CeCuOS (P4/nmm): theory against experiment

Lattice constant a. Calculations give 3.838 Å with PBEsol. Experiment gives 3.923 Å (diffraction).

Lattice constant c. Calculations give 8.327 Å with PBEsol. In the lab it is 8.348 Å (diffraction).

Volume. Calculations give 16.69 Å³/atom with BEEF-vdW, 16.62 Å³/atom with HSE06, 16.34 Å³/atom with r2SCAN, 15.99 Å³/atom with SevenNet-0 (machine-learned potential), 16.39 Å³/atom with MACE-MPA-0 (machine-learned potential) and 15.33 Å³/atom with PBEsol. In the lab it is 16.06 Å³/atom (diffraction).